Formula	Symmetry	Case	Method	Result	measured
double perovskite Cs₂NaInBr₆	-	-	r²SCAN	formation energy per atom -1.64 eV/atom	-
F6 Mn1 Sn1	R3̄, no. 148	-	PBE	formation energy per atom -2.45 eV/atom	-
Cd1 N2 Sr2	I4/mmm, no. 139	spin-restricted	r²SCAN	volumetric mass density 5.16 g/cm3; cohesion energy 3.39 eV/atom	-
Mg1 O4 Te1	P2/c, no. 13	-	r²SCAN	total magnetic moment per atom 0.00 μB per atom	-
B6 Hf1 Mo2	P6/mmm, no. 191	-	PBE	total magnetic moment per atom 0.00 μB per atom	-
WMoO6	R3	-	r²SCAN	total magnetic moment per atom 0.00 μB per atom	-
Co1 Hf2	I4/mcm, no. 140	-	PBE	formation energy per atom -0.29 eV/atom	-
NdMg3	Fm-3m	-	PBE	K_0 39 GPa	-
vacancy-ordered double perovskite rubidium hexachlorostannate	-	-	DD-RSH-CAM with spin-orbit coupling	theoretical DD-RSH-CAM minimum direct gap minus fundamental gap 0.00 eV	-
Sm2Co9Ga8	R-3m	-	r²SCAN	formation energy per atom -0.32 eV/atom	-
antimony trioxide (Sb₂O₃)	P4₂/m, no. 84	-	PBE	mean atomic volume 16.3 A^3/atom	Sb2O3 (Fd-3m): volume 17.10 Å³/atom (diffraction)
Cl2 Cs5 S4 Ta1	Pmmn, no. 59	-	HSE06	mean atomic volume 41.3 A^3/atom	-
As1 Li1 Na2	P6₃/mmc, no. 194	-	the RPA on formation and cohesion (on PBEsol's orbitals)	formation energy E_f at the RPA level -0.62 eV/atom; E_coh (RPA) 2.20 eV/atom	-
chalcopyrite lithium indium telluride	I4̄2d, no. 122	-	HSE06	theoretical VBM–CBM gap 2.28 eV	band gap 1.5 eV (tetragonal, direct)
Co2 Fe1 Ni2 Th1	Cmmm, no. 65	-	r²SCAN	volumetric mass density 10.16 g/cm3; cohesion energy 5.08 eV/atom; total DOS at the Fermi energy 0.694 per eV per atom	-
Ca2NiIrO6	P21/c	-	r²SCAN	mean atomic volume 11.2 A^3/atom	-
AgCo3CrSe5	R3m	-	r²SCAN	energy by which FM order is favored over the best competing order -104 meV per magnetic atom	-
Sr2VWO6	I4/m	-	r²SCAN	formation energy per atom -2.92 eV/atom	-
Mn1 Ni4 O5	C2/m, no. 12	-	r2SCAN+U	mean atomic volume 9.5 A^3/atom	-
CaLuNi3Si5	Ima2	-	PBE	mean atomic volume 15.0 A^3/atom	-
titanium(III) oxychloride (TiOCl)	Pmmn, no. 59	-	r2SCAN+rVV10	maximum local magnetic moment 0.64 μ_B; volume magnetization μ_0M 0.00 T; energy by which FM order is favored over the best competing order -26 meV per magnetic atom	-
Al3 Ir1 Pt2 Th3	P6̄2m, no. 189	-	r²SCAN	mean atomic volume 21.2 A^3/atom	-
Pt2CuZn	Fm-3m	-	r²SCAN	total magnetic moment per atom 0.00 μB per atom	-
orthorhombic antiperovskite Ca₃PN	-	-	r2SCAN+rVV10	mean atomic volume 20.6 A^3/atom	Ca3PN (Pm-3m): volume 21.16 Å³/atom (diffraction)